First-principles data

1. TiTaMo2 [P4/mmm], on the lattice of TiTaRu2: DFT (PBE) (remark: without LO-TO splitting) ω_max(Γ) 308 cm^-1
2. Mg4Zn3O7 [C2/m], C2/m order with 52% unlike pairs: MACE-MPA-0 (machine-learned potential) (remark: without LO-TO splitting) ω_max(Γ) 544 cm^-1
3. zinc-blende gallium arsenide: DFT-LDA (remark: without LO-TO splitting) ω_max(Γ) 274 cm^-1 [experimental value: highest zone-centre phonon = 269 cm⁻¹ (far-infrared ellipsometry)]
4. hexagonal Laves phase TaCr2, at 10 GPa: SevenNet-l3i5 (machine-learned potential) (remark: without LO-TO splitting) ω_max(Γ) 368 cm^-1
5. rock-salt lead selenide: DFT-LDA (remark: without LO-TO splitting) ω_max(Γ) 41 cm^-1 [experimental value: zone-centre TO phonon = 5.5 meV, or 44.4 cm⁻¹ (rock-salt)]
6. h-MgO [P63/mmc], -0.8% biaxial strain in the (11-20) plane: rigid-ion Morse (force field) (remark: without LO-TO splitting) ω_max(Γ) 626 cm^-1 [experimental value: unstrained MgO (rocksalt, Fm-3m): highest zone-centre phonon = 396.5 cm⁻¹ (single crystal, 295 K, infrared reflectance)]
7. 2H-WTe2 [P63/mmc]: DFT-LDA (remark: without LO-TO splitting) ω_max(Γ) 245 cm^-1
8. ordered W0.5Mo0.5Te2 [P-6m2], at 4.5 GPa: r2SCAN+rVV10 (remark: without LO-TO splitting) ω_max(Γ) 299 cm^-1
9. MgW [Cmmm], +0.75% biaxial strain in the (001) plane: DFT (PBEsol) (remark: without LO-TO splitting) ω_max(Γ) 290 cm^-1
10. SnBr2, sheet: PET-OMat-S (machine-learned potential) (remark: without LO-TO splitting) ω_max(Γ) 156 cm^-1
11. zirconium nitride [P63/mmc]: DFT-LDA (remark: without LO-TO splitting) ω_max(Γ) 474 cm^-1
12. L12 PdAu3 [Pm-3m], +3% uniaxial strain along [001], other dimensions held: DFT (PBEsol) (remark: without LO-TO splitting) ω_max(Γ) 161 cm^-1
13. Cs6OI4 [R-3c]: SevenNet-0 (machine-learned potential) (remark: without LO-TO splitting) ω_max(Γ) 153 cm^-1
14. Ni5Cu3Al4 [P3m1]: SevenNet-0 (machine-learned potential) (remark: without LO-TO splitting) ω_max(Γ) 295 cm^-1
15. Zn3Mn [Pm-3m]: PET-OMat-S (machine-learned potential) (remark: not the ground state; without LO-TO splitting) ω_max(Γ) 253 cm^-1
16. zinc-blende InP [F-43m], +1% biaxial strain in the (001) plane, other dimensions held: PET-OMAD-S+D3(BJ) (machine-learned potential) (remark: without LO-TO splitting) ω_max(Γ) 299 cm^-1 [experimental value: unstrained InP (zincblende, F-43m): highest zone-centre phonon = 308.2 cm⁻¹ (4.2 K, quoted from earlier work)]